With MACE-MPA-0 (machine-learned potential), we obtain for ordered K1.75Na0.25O (Imm2) a ΔE_f of -1.1 eV atom⁻¹.
Calculations on LaPtNi3Pd (Imma) with HSE06 yield a computed E_gap of 0.0 eV.
Calculations on TiSi2O6 (C222) (at 5 GPa) with PET-OMAD-S (machine-learned potential) yield an atomic volume of 15 Å³/atom.
With HSE06, we obtain for Cd2Be3Te5 (I-4m2) an atomic volume of 27 Å³/atom.
With PBEsol, we obtain for In5GaAs2Sb4 (Cm) (-0.5% biaxial strain in the (010) plane) an E_strained − E_unstrained of 0.432 meV per atom and an average in-plane stress (tensile positive) of -0.416 GPa.
Calculations on LaTaO4 (I41/a) (at 20 GPa) with HSE06 yield an atomic volume of 12 Å³/atom. Measurements on LaTaO4 (Cmc21) at ambient pressure find a volume of 13.72 Å³/atom (diffraction).
Calculations on Mg3Pb3Se5Te (P3m1) with HSE06 yield a computed minimum direct energy gap of 1.757 eV and a reciprocal of the direction-averaged inverse hole effective mass of 0.899 mₑ.
Calculations on MnP-type VS (+1.6% uniaxial strain along [100]) with SCAN+rVV10 yield a computed E_gap of 0.0 eV.
Calculations on SrCu4Sn2 (I4/mcm) with PBEsol yield an atomic volume of 18 Å³/atom.
With HSE06@PBE, we obtain for InAl5P6 (C222) (-1.5% biaxial strain in the (001) plane) a computed minimum direct energy gap of 2.376 eV.
With r2SCAN, we obtain for Ti6Al3C2N (P6322) (-1.5% biaxial strain in the (0001) plane) a strain component in the direction normal to (0001) of 0.889 %.
Calculations on Tl2Cu2ZrSe4 (C2/m) with SevenNet-0 (machine-learned potential) yield an atomic volume of 24 Å³/atom.
With HSE06+D3, we obtain for C14H4Br10 (P-1) (at 3 GPa) an effective mass of electrons of 0.61 mₑ.
With r2SCAN, we obtain for Lu5Cu4Al (P4/mmm) an atomic volume of 20 Å³/atom.
Calculations on ordered Sn0.5Si2.5C (Pmm2) (+1.8% shear strain between [010] and [100]) with LDA yield an average DOS within approximately ±0.2 eV of the Fermi level of 0.288 states/eV per atom.
With PBEsol, we obtain for ordered Sr1.5Ca1.5Zn (Pmmm) an average DOS within approximately ±0.4 eV of the Fermi level of 0.971 states/eV per atom and an E − E(Pmma ordering) of 0.435 meV per atom.
Calculations on Ga4AlPN6 (R3) (on the lattice of Ga4AlBN6) with HSE06 yield a computed E_gap of 2.6 eV.
Calculations on TaRhCoHg (I-4m2) with SevenNet-0 (machine-learned potential) (remark: doubtful: it relaxed to a cell whose proportions differ from the given one's by over 8%; without LO-TO splitting) yield a maximum zone-center phonon frequency (no LO-TO splitting) of 158 cm^-1.
With r2SCAN, we obtain for Au4CoSn2S7 (C2) (remark: not the ground state) an effective mass of electrons of 1.78 mₑ.
Calculations on TaCo2 (Fd-3m) with LDA yield an average DOS within approximately ±0.2 eV of the Fermi level of 1.490 states/eV per atom, a spin polarization near E_F of -2.52 % and a highest spin moment of any atom of 0.066 Bohr magnetons.
With PET-OMAD-S (machine-learned potential), we obtain for Sn5SiGe6 (P3m1) (-3% biaxial strain in the (0001) plane) an atomic volume of 26 Å³/atom.
With MGGAC, we obtain for urea (CH4N2O) a reciprocal of the direction-averaged inverse hole effective mass of 4.838 mₑ.
Calculations on Hf3TiFe2 (Amm2) with PET-OMat-S (machine-learned potential) yield a minimum optical phonon frequency ω_min at the Γ point (imaginary modes negative) of 104.5 cm^-1.
Calculations on In3Al2P5 (R3m) (-1% biaxial strain in the (11-20) plane) with PET-OMat-S (machine-learned potential) yield an E_strained − E_unstrained of 1.981 meV per atom and an average in-plane stress (tensile positive) of -1.352 GPa.
Calculations on In3Al3P2As4 (P3m1) (-1.5% biaxial strain in the (0001) plane) with r2SCAN (remark: doubtful) yield an effective mass of electrons of 0.34 mₑ.
With HSE06, we obtain for Hf3TiTa4Si4 (Amm2) an average DOS within approximately ±0.4 eV of the Fermi level of 0.353 states/eV per atom.
Calculations on Ba2AuN (Cmcm) with PBEsol+D3(BJ) (remark: doubtful: it includes the strain energy of another functional's geometry) yield a ΔE_f of -0.6 eV atom⁻¹.
Calculations on Sn3Ge7Si2 (Cm) (+1% biaxial strain in the (010) plane) with GFN1-xTB (tight binding) yield an atomic volume of 26 Å³/atom.
Calculations on Ni2CoCuIn2 (P3m1) (on the lattice of Ni2AgCuIn2) with PBEsol yield an average DOS within approximately ±0.2 eV of the Fermi level of 0.753 states/eV per atom, a spin polarization near E_F of -21.01 % and a highest spin moment of any atom of 0.914 Bohr magnetons.
Calculations on B2 VRu with r2SCAN yield an atomic volume of 13 Å³/atom. As measured, VRu (Pm-3m) has a volume of 13.50 Å³/atom (diffraction).
With HISS, we obtain for infinite-layer LaNiO2 a net spin moment of 0.2 μ_B/atom.
With PBEsol, we obtain for Fe2RuMn3Ni2 (R3m) (remark: doubtful) a density of 9.438 g/cc, a mean nearest-neighbour distance of 2.449 Å, a unit-cell edge length a of 2.493 Å, a unit cell dimension c of 48.54 Å and a mean distance between the ruthenium site and the 12 closest atoms of 2.527 Å.